DFT results

SiTe2 (Ibam) by r2SCAN -> magnetic moment 0.00 μ_B/atom
SrMgZnN2 (P-3m1) by r2SCAN with the gap of HSE06, with independent particles -> 193 nm k value of the film 1.17, n_film(193 nm) 2.24
ordered K2Te1.5S1.5 (P1) by r2SCAN+rVV10 -> cell volume per atom 30.9 Å3/atom
MgAl2SiAs4 (Pc) by r2SCANh -> theoretical energy band gap 1.94 eV
C17H50Br (P1) by r2SCAN -> lowest principal plasma energy 0.00 eV, intermediate principal plasma energy normalized to the largest 0.13, planar-surface α_s 81 %, light transmittance τ_v of a layer of thickness 10 nm under daylight illumination 98 %, plasmonic FOM (−Re ε/Im ε) at 633 nm 0.00, 633 nm reflectivity 23 %
Sc8O7N (Fm-3m) by r2SCAN with the coupling to phonons -> electronic specific heat coefficient γ calculated with r2SCAN 18.29 mJ/(mol K²)
dicobalt phosphide (Fm-3m) by r2SCAN -> density ρ 7.43 g cm⁻³, E_hull (compound itself excluded from the hull) -95 meV atom⁻¹, E_coh 4.73 eV atom⁻¹, density of states at the Fermi level 0.44 per eV per atom; vs measured: Co2P (Pnma): density = 7.4 g/cm³ (pycnometry)
CaYTa2O3N3 (R3) by HSE06 -> formation energy per atom -2.26 eV atom⁻¹
Pt2GeP2S(001) (P2_1) by r2SCAN -> surface formation energy 1.11 J/m^2
SmPd4Au5 (P4/m) by r2SCAN -> r2SCAN resistivity of a square wire of width 8 nm at room temperature 29.6 μΩ-cm
Cu2Ag2Sn (P4/m) by r2SCAN+rVV10 -> magnetic moment 0.00 μ_B/atom
CuZnS2(10-10) (P3m1) by r2SCAN -> surface formation energy 0.52 J/m^2
spinel zinc ferrite (Fd-3m) by r2SCAN+U -> modulus of rigidity 75 GPa, modulus of elasticity in tension 198 GPa; vs measured: shear modulus = 62.5 GPa (single crystal, Hill average of ultrasonic elastic constants of Watanabe et al.)
ZrWO5 (P4/n) by r2SCAN+U -> density ρ 6.02 g cm⁻³, E_hull (compound itself excluded from the hull) 147 meV atom⁻¹
LaPtGe2(031) (Immm) by r2SCAN -> surface formation energy 1.15 J/m^2
MgGa2GeN4 (Pc) by r2SCAN -> theoretical energy band gap 2.65 eV
Cs3GaO3(11-1) (P2_1/c) by r2SCAN -> surface formation energy 0.24 J/m^2
K3WN3 (Cmcm) by r2SCAN -> formation energy per atom -0.59 eV atom⁻¹
bismuth pyrotitanate (P4_12_12) by r2SCAN+U -> magnetic moment 0.00 μ_B/atom
Ta2W2Mo2C3N3 (Imm2), spin-orbit: if heavy by the Boltzmann equation for a metal (on r2SCAN's electron-phonon coupling, with PBEsol's spin-orbit correction) -> resistivity due to phonon scattering at room temperature, calculated with the r2SCAN functional and any correction for spin-orbit interaction 12.35 μΩ-cm, r2SCAN electron-phonon resistivity at room temperature in the lowest-resistivity direction, including any SOC correction 8.81 μΩ-cm, ρ_max/ρ_min over directions (r2SCAN, SOC-corrected where applicable) 3.41, electronic mean free path ℓ at room temperature from r²SCAN, with any spin–orbit coupling correction included 28.4 nm, r2SCAN Drude scattering time τ of electrons at room temperature, including any SOC correction 49.3 fs, 300 K resistivity of 8-nm-wide square nanowires from r2SCAN, corrected for spin-orbit interaction where applicable 22.0 μΩ-cm
Li2Ni19Si6O32 (C2/m) by r2SCAN -> magnetic moment 0.03 μ_B/atom
divanadium carbide(111) (P4_2/mnm) by r2SCAN -> surface formation energy 3.05 J/m^2
Ba4LuYGa2O10(100) (P-1) by r2SCAN -> ionisation energy 3.14 eV
ZnGa (I4_1md) by r2SCAN -> magnetic moment 0.00 μ_B/atom